CaSi(PO4)2 [C2/m]; r2SCAN meta-GGA; field gradient Vzz (Ca): -3.52 ×10²¹ V/m²; field gradient's asymmetry (Ca): 0.69; quadrupole coupling size (Ca): 3.48 MHz; highest NQR line (Ca): 0.707 MHz; field gradient Vzz (Si): -2.34 ×10²¹ V/m²; field gradient's asymmetry (Si): 0.23
α-MgH2 [P42/mnm]; r2SCAN meta-GGA; mean Bader charge (Mg): 1.68 e; mean Bader charge (H): -0.84 e
BaIn8Mg4 [I4/mmm, No. 139]; r2SCAN meta-GGA; plasma frequency: 5.78 eV; rms Fermi velocity: 9.33 ×10⁵ m/s; resistivity times mean free path: 14.5 ×10⁻¹⁶ Ω m²; lowest plasma frequency: 5.73 eV; highest plasma frequency: 5.88 eV; resistivity times mean free path along best axis: 13.3 ×10⁻¹⁶ Ω m²
NiO9P2Te [Pnma, No. 62]; r2SCAN+U; electron mass (along b): 0.60 m_e; electron mass (along a): 1.3 m_e; electron mass (along c): 1.8 m_e
Na2AgMnCl6 [P1]; HSE06 hybrid DFT; calculated gap of one spin: 5.05 eV
BaCu2Ga [P63/mmc, No. 194]; r2SCAN meta-GGA; elastic constant (C11): 127 GPa; elastic constant (C12): 47.4 GPa; elastic constant (C13): 18.3 GPa; elastic constant (C33): 94.1 GPa; elastic constant (C44): 7.8 GPa
O6PtTeZn [P42nm, No. 102]; r2SCAN shifted to the HSE06 gap; refractive index at 589 nm (across c): 2.41; refractive index at 589 nm (along c): 2.64
Gd5In3 [I4/mcm, No. 140]; r2SCAN meta-GGA; mean Bader basin volume (Gd): 23.3 Å³; mean Bader basin volume (In): 39.0 Å³
ZrNiSn [P63mc]; r2SCAN meta-GGA; formation energy: -0.6 eV per atom
Gd2ZnO4 [C2/m]; r2SCAN meta-GGA; log moment slope with log volume: 0.02; hydrostatic bulk modulus: 119 GPa
AlAsV6 [Pm-3, No. 200]; r2SCAN meta-GGA; mean spins with what they induce (V): 0.23 μB
beta-LiPb; r2SCAN meta-GGA; volume: 22 Å³ per atom; vs expt.: volume = 21.84 Å³/atom (diffraction)